Simulation summary

Calculations on Si₂C₃ (C2/m, no. 12) with r2SCAN yield an electron effective mass of 0.56 mₑ.
Calculations on Zr₂FeN (P6₃/mmc, no. 194) with PBEsol+DMFT yield a largest local d moment surviving at long times in the paramagnet of 0.688 μ_B, a maximum instantaneous local moment of a d shell of 1.872 μ_B and a mass enhancement m*/m of 1.903.
Calculations on AuCl₃ (P2₁/c, no. 14) (at 2 GPa) with MACE-MPA-0+D3(BJ) (machine-learned potential) yield a V/N of 23.7 A^3/atom. As measured, AuCl3 (P21/c) at ambient pressure has a volume of 26.81 Å³/atom (diffraction).
With PBEsol+DMFT, we obtain for FeSn (P6/mmm) (on the lattice of FeGe) a largest local d moment surviving at long times in the paramagnet of 0.871 μ_B, a maximum instantaneous local moment of a d shell of 1.784 μ_B and a mass enhancement m*/m of 2.297.
With PET-MAD-S 1.6+D3(BJ) (machine-learned potential), we obtain for C28H12F4N4O2S2 (P-1) (at 4 GPa) (remark: without LO-TO splitting) a maximum zone-center phonon frequency (no LO-TO splitting) of 3235 cm^-1.
With HLE16, we obtain for ordered Ba₀.₅Sr₁.₅Pb₂Bi₂S (Amm2, no. 38) a mh* (harmonic average over directions) of 0.403 mₑ.
Calculations on La₂YMn₄Sn₄ (Immm, no. 71) (at 2 GPa) with HISS (remark: not the ground state) yield a V/N of 24.3 A^3/atom.
With HSE06, we obtain for kesterite Cu2ZnSnSe4 (I-4) a calculated minimum direct band gap of 0.804 eV. Measurements on Cu2ZnSnSe4 (I-4) find a band gap of 1.05 eV (kesterite, direct, at zone centre, diffuse reflectance and transmission).
Calculations on ordered TlGaS₁.₅Te₀.₅ (Pm, no. 6) with r2SCAN yield a mean radius of the first coordination shell around the thallium site of 2.903 angstrom.
With LDA, we obtain for K3AuGe4 (Pmmn) a V/N of 28.0 A^3/atom. In the lab, it shows a volume of 30.13 Å³/atom (diffraction).
Calculations on Gd₂NiZn₃ (Pmm2, no. 25) (+0.75% uniaxial strain along [010]) with r2SCAN yield a magnetic moment per atom of 2.47 μ_B/atom.
Calculations on La₄Ta₂O₁₁ (P1̄, no. 2) with SevenNet-l3i5 (machine-learned potential) yield an incompressibility of 129 GPa.